According to GGA-PBEsol, tetragonal AuGaS2 (P4_2/m, no. 84) has a volume of 27.8 Å³ per atom. According to GFN1-xTB (tight binding), trigonal Ti4GeSe10 (P-3m1, no. 164) (in the Ti4SnSe10 lattice) has a theoretical Eg of 0.00 eV. At the r²SCAN level, tetragonal MnFe4Co4Ni (P4mm, no. 99) shows an electronic density of states near the Fermi level (within about 0.2 eV) of 0.841 states/eV per atom, a spin polarization around the Fermi energy of -57.71 % and a highest spin moment of any atom of 3.099 μ_B. At the HSE level, MoTaS4 (P-6m2) shows an electronic density of states near the Fermi level (within about 0.2 eV) of 0.306 states/eV per atom. At the TASK level, EuNiCu2 (R3m) shows a net spin moment of 1.79 μB/atom. At the GGA-PBEsol level, rhombohedral Ti2Co3Al2 (R3m, no. 160) shows a volume of 13.0 Å³ per atom. According to BEEF-vdW, Mg2WMo (P4mm) has a volume of 18.5 Å³ per atom. According to PET-OMAD-S (machine-learned potential), cubic Cs2AgSbF6 (Fm-3m, no. 225) has a volume of 19.6 Å³ per atom. At the r²SCAN level, a nanosheet of chromium(III) oxychloride (CrOCl) shows an IP of 6.50 eV. According to HSE, rhombohedral CaCu4In2Sn (R-3m, no. 166) has an E_form of -0.08 eV/atom. According to PET-OMat-S (machine-learned potential), monoclinic ordered In0.6Al0.4P (C2/m, no. 12) has a Voigt–Reuss–Hill shear modulus of 38.55 GPa, an E_VRH of 99.75 GPa, a Voigt-Reuss-Hill Poisson ratio ν_VRH of 0.294, a polycrystalline longitudinal sound velocity of 5.244 km/s, an isotropic aggregate VS of 2.834 km/s and a Debye temperature from elastic constants of 352.1 K. At the r²SCAN level, rhombohedral CdHg3MgS5 (R3m, no. 160) (at 1.5 GPa) shows a unit cell dimension a of 4.121 Å, a length of lattice vector c of 50.36 Å, a mass density of 6.045 g cm⁻³, a nearest-neighbor distance averaged over all atoms of 2.507 Å and a S-site bond length averaged over the 4 nearest neighbours of 2.523 Å. At the r²SCAN level, Ta3Nb4C2N5 (R3m) shows a unit cell dimension a of 3.140 Å, a length of lattice vector c of 53.74 Å, a mass density of 10.95 g cm⁻³, a nearest-neighbor distance averaged over all atoms of 2.188 Å, a shortest Nb–neighbor distance in the first coordination shell of 2.175 Å and a maximum first-shell Nb–neighbour separation r_max of 2.341 Å. According to GGA-PBEsol, BiSb3Te6 (C2/c) (remark: doubtful: the k-mesh, or the interpolation on it, may be too coarse) has a unit cell dimension a of 7.947 Å, a lattice constant b of 22.35 Å, a length of lattice vector c of 7.392 Å and an interaxial angle β in the conventional cell of 109.2 °. At the GGA-PBEsol level, monoclinic Co2Pd5Ni5 (C2/m, no. 12) shows an electronic density of states near the Fermi level (within about 0.4 eV) of 1.288 states/eV per atom, a spin polarization around the Fermi energy of -58.74 % and a highest spin moment of any atom of 1.928 μ_B. According to r2SCAN+rVV10, orthorhombic CaCoIn (Pnma, no. 62) (in the CaRhIn lattice) has an electronic density of states near the Fermi level (within about 0.4 eV) of 0.577 states/eV per atom, a spin polarization around the Fermi energy of -19.87 % and a highest spin moment of any atom of 1.823 μ_B. At the GGA-PBEsol level, monoclinic PdCoNiAuIn6 (Pm, no. 6) (under biaxial strain of +3% in the (001) plane) shows a volume of 19.6 Å³ per atom. According to GGA-PBEsol, rhombohedral Pt5Zn3 (R-3m, no. 166) has an E_form of -0.39 eV/atom. At the r²SCAN level, HfZr2PtAu2Al3 (Amm2) (-3% biaxial strain in the (001) plane) shows an optical reflectance for 589 nm light of 51.88 %, a RI at 589 nm of 3.564, an imaginary refractive index (589 nm) of 2.966, a RI at 193 nm of 1.943 and an imaginary refractive index (193 nm) of 2.115. According to r²SCAN, rhombohedral KIrSe2 (R-3m, no. 166) has a Debye temperature from elastic constants of 263.5 K. At the BEEF-vdW level, trigonal MgPbSnTe3 (P3m1, no. 156) (remark: without LO-TO splitting) shows a highest Γ-point phonon frequency of 189 cm^-1. At the r²SCAN level, orthorhombic ordered MgS0.25Se0.75 (Amm2, no. 38) shows a hole effective mass mh* harmonically averaged over directions of 0.608 mₑ. According to LDA, cubic MgCdGe (F-43m, no. 216) (ε = +2.25% along [111], all other strain components zero) has an E_strain of 2.616 meV per atom and a uniaxial normal stress (compression negative) of 1.695 GPa. According to MACE-MPA-0+D3(BJ) (machine-learned potential), rhombohedral LAO (R-3c, no. 167) has a C44 of 108.7 GPa, a Voigt-Reuss-Hill Poisson ratio ν_VRH of 0.270, a polycrystalline longitudinal sound velocity of 7.204 km/s, an isotropic aggregate VS of 4.045 km/s and a Debye temperature from elastic constants of 603.6 K. When LaAlO3 (R-3c) is measured, the C44 is 121 GPa (Brillouin scattering and ultrasound).